Simulation summary

Task: estimate the PET-MAD-S 1.6 (machine-learned potential) result for In6SbAs2P3 (P31m) ((0001)-plane biaxial strain: +1%).
Answer: wavenumber of the lowest-lying optical phonon at the Brillouin zone centre (negative if imaginary) 48.62 cm⁻¹

Task: estimate the DFT-PBE result for SnSi2O6 (C2).
Answer: wavenumber of the lowest-lying optical phonon at the Brillouin zone centre (negative if imaginary) 101.2 cm⁻¹ and direction-averaged optical dielectric constant 2.753

Q: What does GFN1-xTB (tight binding) give for ordered Si0.5Sn0.5 (Pmma) ((001)-plane biaxial strain: -0.75%)?
A: The wavenumber of the lowest-lying optical phonon at the Brillouin zone centre (negative if imaginary) is 13.64 cm⁻¹.

Q: What does DFT-r2SCAN give for Zr2Rh (I4/mcm)?
A: The wavenumber of the lowest-lying optical phonon at the Brillouin zone centre (negative if imaginary) is 82.76 cm⁻¹.

Q: What does PET-OMat-S+D3(BJ) (machine-learned potential) give for ordered Hf0.5Zr0.5Se2 (P-3m1) ((0001)-plane biaxial strain: +2.25%)?
A: The wavenumber of the lowest-lying optical phonon at the Brillouin zone centre (negative if imaginary) is 27.90 cm⁻¹.

Q: What does PET-OMat-S (machine-learned potential) give for lead zirconate titanate 50/50 (P4mm) ((001)-plane biaxial strain: -2.4%)?
A: The wavenumber of the lowest-lying optical phonon at the Brillouin zone centre (negative if imaginary) is 32.05 cm⁻¹.

Q: What does DFT-PBE give for ZrNbN2 (P-6m2) (+3% biaxial strain in the (0001) plane)?
A: The wavenumber of the lowest-lying optical phonon at the Brillouin zone centre (negative if imaginary) is 136.6 cm⁻¹.

Q: What does GFN1-xTB (tight binding) give for ordered GaP0.75Sb0.25 (Amm2) (at the lattice parameters of Ga4P3As)?
A: The wavenumber of the lowest-lying optical phonon at the Brillouin zone centre (negative if imaginary) is 24.00 cm⁻¹.

Task: estimate the DFT-PBEsol result for strontiofluorite (strontium difluoride).
Answer: wavenumber of the lowest-lying optical phonon at the Brillouin zone centre (negative if imaginary) 213.0 cm⁻¹, direction-averaged optical dielectric constant 2.280, mean long-wavelength refractive index 1.510 and signed birefringence (nε − nω) 0.000
As measured, it has an electronic permittivity of 2.07 (fluorite) and a refractive index of 1.438 (single crystal, at 589 nm, undoped, refractometer).

Q: What does PET-OMAD-S (machine-learned potential) give for Sn2SSe (R-3m) (-3% biaxial strain in the (10-10) plane, other dimensions held)?
A: The wavenumber of the lowest-lying optical phonon at the Brillouin zone centre (negative if imaginary) is 63.51 cm⁻¹.

Task: estimate the MACE-MPA-0 (machine-learned potential) result for Mg2ZrTiO6 (I4mm).
Answer: wavenumber of the lowest-lying optical phonon at the Brillouin zone centre (negative if imaginary) -123.9 cm⁻¹

Q: What does PET-OMat-S (machine-learned potential) give for ordered W0.5Mo0.5 (Cmmm) (under biaxial strain of +2% in the (010) plane, other dimensions fixed)?
A: The wavenumber of the lowest-lying optical phonon at the Brillouin zone centre (negative if imaginary) is 118.2 cm⁻¹.

Task: estimate the DFT-PBEsol result for lithium metaniobate (C2/m).
Answer: wavenumber of the lowest-lying optical phonon at the Brillouin zone centre (negative if imaginary) 64.01 cm⁻¹, direction-averaged optical dielectric constant 4.378 and mean long-wavelength refractive index 2.092
Experimentally, LiNbO3 (R3c) has an electronic permittivity of 4.5 (single crystal, at 1060 nm, square of refractive index at 1.06 um) and a refractive index of 2.2 (at 1550 nm).

Q: What does DFT-PBEsol give for cubic barium metatitanate (Pm-3m)?
A: The wavenumber of the lowest-lying optical phonon at the Brillouin zone centre (negative if imaginary) is -184.1 cm⁻¹, the direction-averaged optical dielectric constant is 6.803, the mean long-wavelength refractive index is 2.608 and the signed birefringence (nε − nω) is 0.000.
Experimentally, it has a refractive index of 2.4 (cubic perovskite, single crystal, paraelectric phase). Experimentally, BaTiO3 (P4mm) has an electronic permittivity of 5.76 (approximate, square of visible refractive index 2.4) and a size of the birefringence of 0.097 (single crystal, at 450 nm).

Q: What does MACE-MPA-0 (machine-learned potential) give for PtIr3GeSi3 (Pm)?
A: The wavenumber of the lowest-lying optical phonon at the Brillouin zone centre (negative if imaginary) is 60.51 cm⁻¹.

Task: estimate the rev-vdW-DF2 result for ordered W0.5Mo0.5Se2 (P-6m2) ((0001)-plane biaxial strain: +2%).
Answer: wavenumber of the lowest-lying optical phonon at the Brillouin zone centre (negative if imaginary) 23.97 cm⁻¹

Task: estimate the MACE-MPA-0 (machine-learned potential) result for Li16Ta2As8O (R-3).
Answer: wavenumber of the lowest-lying optical phonon at the Brillouin zone centre (negative if imaginary) 50.47 cm⁻¹

Q: What does DFT-PBEsol give for MgNi2O3 (P-3m1) (under biaxial strain of -3% in the (0001) plane, other dimensions fixed)?
A: The wavenumber of the lowest-lying optical phonon at the Brillouin zone centre (negative if imaginary) is 179.2 cm⁻¹.

Task: estimate the MACE-MPA-0 (machine-learned potential) result for α-zirconium ((10-10)-plane biaxial strain: +3%).
Answer: wavenumber of the lowest-lying optical phonon at the Brillouin zone centre (negative if imaginary) 64.94 cm⁻¹

Q: What does PET-OMAD-S (machine-learned potential) give for Al2B3N4Sb (Cm)?
A: The wavenumber of the lowest-lying optical phonon at the Brillouin zone centre (negative if imaginary) is -26.70 cm⁻¹.

Q: What does PET-OMat-S (machine-learned potential) give for TiGa3 (Pm-3m) (at the lattice parameters of ScGa3)?
A: The wavenumber of the lowest-lying optical phonon at the Brillouin zone centre (negative if imaginary) is 114.0 cm⁻¹.

Task: estimate the SevenNet-l3i5 (machine-learned potential) result for Al4P2AsSb (Pmm2).
Answer: wavenumber of the lowest-lying optical phonon at the Brillouin zone centre (negative if imaginary) 75.75 cm⁻¹

Q: What does MACE-MPA-0+D3(BJ) (machine-learned potential) give for 3R-MoSSe (R3m) (-3% biaxial strain in the (0001) plane)?
A: The wavenumber of the lowest-lying optical phonon at the Brillouin zone centre (negative if imaginary) is 202.8 cm⁻¹.

Q: What does DFT-PBEsol give for osmium (P6_3/mmc) (uniaxial [11-20] strain of -1%)?
A: The wavenumber of the lowest-lying optical phonon at the Brillouin zone centre (negative if imaginary) is 166.3 cm⁻¹.

Q: What does MACE-MPA-0 (machine-learned potential) give for MnPtAgAl (F-43m)?
A: The wavenumber of the lowest-lying optical phonon at the Brillouin zone centre (negative if imaginary) is 91.94 cm⁻¹.

Q: What does DFT-PBE give for lanthanum aluminium oxide (I4/mcm) ((001)-plane biaxial strain: +2%)?
A: The wavenumber of the lowest-lying optical phonon at the Brillouin zone centre (negative if imaginary) is -86.16 cm⁻¹, the direction-averaged optical dielectric constant is 4.713, the mean long-wavelength refractive index is 2.171 and the signed birefringence (nε − nω) is 0.024.
In experiments on unstrained LaAlO3 (R-3c), the refractive index is 2 (at 1240 nm, spectroscopic ellipsometry). In experiments on unstrained LaAlO3 (phase not stated), the electronic permittivity is 4.

Task: estimate the DFT-PBE result for MgInAlO4 (R3m).
Answer: wavenumber of the lowest-lying optical phonon at the Brillouin zone centre (negative if imaginary) 117.7 cm⁻¹, direction-averaged optical dielectric constant 3.640, mean long-wavelength refractive index 1.908 and signed birefringence (nε − nω) -0.092

Q: What does DFT-PBE give for TiW (Pm-3m) (uniaxial [111] strain of +2.4%)?
A: The wavenumber of the lowest-lying optical phonon at the Brillouin zone centre (negative if imaginary) is 231.4 cm⁻¹.

Q: What does DFT-r2SCAN give for a sheet of WMoS4?
A: The wavenumber of the lowest-lying optical phonon at the Brillouin zone centre (negative if imaginary) is 145.9 cm⁻¹.

Q: What does GFN1-xTB (tight binding) give for WMoS2Se2 (P3m1) (-2.4% biaxial strain in the (0001) plane)?
A: The wavenumber of the lowest-lying optical phonon at the Brillouin zone centre (negative if imaginary) is 23.82 cm⁻¹.

Task: estimate the MACE-MPA-0 (machine-learned potential) result for Sn3STe2 (I4/mmm).
Answer: wavenumber of the lowest-lying optical phonon at the Brillouin zone centre (negative if imaginary) -111.3 cm⁻¹

Task: estimate the DFT-PBE result for MgPb2S2Se (Immm) ((001)-plane biaxial strain: -2.4%).
Answer: wavenumber of the lowest-lying optical phonon at the Brillouin zone centre (negative if imaginary) 57.05 cm⁻¹